Computed values

| crystal | space group | case | measured | functional | remark | formation energy per atom [eV per atom] |
|---|---|---|---|---|---|---|
| AlGa3Sb4 | P3m1 | - | - | r2SCAN+D3(BJ) | doubtful: it includes the strain energy of another functional's geometry | -0.18 |
| InGaNAs | P3m1, no. 156 | - | - | r2SCAN+rVV10 | doubtful: it includes the strain energy of another functional's geometry | -0.24 |
| Pt3Se4Te2 | P3m1 | sheet, 1 layer | - | PBE+rVV10L | doubtful: it includes the strain energy of another functional's geometry | -0.32 |
| 9R-ZnS | R3m | - | ZnS (phase not stated): formation enthalpy -206 kJ/mol (298 K) | GGA-PBEsol | - | -0.81 |
| In$_5$AsSb$_4$ | I$\bar{4}$m2, no. 119 | - | - | GGA-PBE | - | -0.13 |
| YInAl$_2$O$_6$ | R32, no. 155 | - | - | MACE-MPA-0 (machine-learned potential) | - | -2.88 |
| Ti$_3$Zr$_2$N$_5$ | C2/m, no. 12 | - | - | GGA-PBEsol | - | -1.87 |
| CoP | Pnma, no. 62 | - | formation enthalpy -125.6 kJ/mol, or -0.6509 eV/atom (298 K, relative to white phosphorus) | SevenNet-l3i5 (machine-learned potential) | - | -0.62 |
| TiIn$_3$ | Imm2, no. 44 | - | - | SevenNet-0 (machine-learned potential) | - | -0.08 |
| thortveitite-type In$_2$Si$_2$O$_7$ | - | - | - | PBEsol+D3(BJ) | - | -2.39 |
| ScInN$_2$ | R$\bar{3}$m, no. 166 | - | - | GGA-PBE | doubtful: it includes the strain energy of another functional's geometry | -0.96 |
| Ba2Si | Fm-3m | - | Ba2Si (Pnma): formation enthalpy -107 kJ/mol (powder, Knudsen effusion vapour pressures) | r²SCAN | - | -0.40 |
| Sn$_2$SiGeO$_8$ | Imm2, no. 44 | - | - | GGA-PBEsol | - | -1.95 |
| Sn2Ge2Se3Te | Pm | - | - | PET-MAD-S 1.6 (machine-learned potential) | doubtful: it includes the strain energy of another functional's geometry | -0.24 |
| Mg$_2$Cd$_3$ZnO$_6$ | C2/m, no. 12 | - | - | revPBE | - | -1.52 |
| TiPdSi$_2$ | P2$_1$/m, no. 11 | - | - | WC | - | -0.54 |
| W$_4$SnMo$_3$S$_{16}$ | P$\bar{6}$m2, no. 187 | - | - | LDA | doubtful: it includes the strain energy of another functional's geometry | -0.91 |
| Ge$_3$Si | P3m1, no. 156 | - | - | GGA-PBEsol | - | 0.03 |
| MnP-type NiGe | - | - | - | LDA | doubtful: it includes the strain energy of another functional's geometry | -0.30 |
| MnVO$_3$ | R3c, no. 161 | - | - | LDA | doubtful: it includes the strain energy of another functional's geometry | -2.24 |
| In$_4$GaAlN$_6$ | Cm, no. 8 | - | - | GGA-PBEsol | - | -0.36 |
| La2B4O8BrCl | P1 | - | - | GGA-PBE | doubtful: it includes the strain energy of another functional's geometry | -2.70 |
| Li$_4$Zn$_4$AsP$_3$ | P$\bar{4}$3m, no. 215 | - | - | LDA | - | -0.55 |
| ThCd$_3$ | P6$_3$/mmc, no. 194 | - | - | r2SCAN+SOC | doubtful: it includes the strain energy of another functional's geometry | -0.19 |
| BaMoAsPO$_8$ | Cm, no. 8 | - | - | PW91 | - | -2.00 |
| TaNbW2 | P2/m | - | - | LAK | doubtful: it includes the strain energy of another functional's geometry | 0.04 |
| WMo$_3$S$_2$Te$_6$ | Pm, no. 6 | - | - | SCAN | doubtful: it includes the strain energy of another functional's geometry | -0.37 |
| HfZr$_2$TaS$_8$ | P2, no. 3 | - | - | PBE+D3(BJ) | - | -1.53 |
| InGaSc2O6 | R3 | - | - | SevenNet-l3i5 (machine-learned potential) | - | -2.57 |
| B2 CoFe | Pm-3m | - | - | r²SCAN | doubtful: it includes the strain energy of another functional's geometry | -0.22 |
| Zr2Rh | I4/mcm | - | - | LDA | doubtful: it includes the strain energy of another functional's geometry | -0.56 |
| TiRu$_2$Cu | P4/mmm, no. 123 | - | - | SevenNet-l3i5 (machine-learned potential) | - | -0.32 |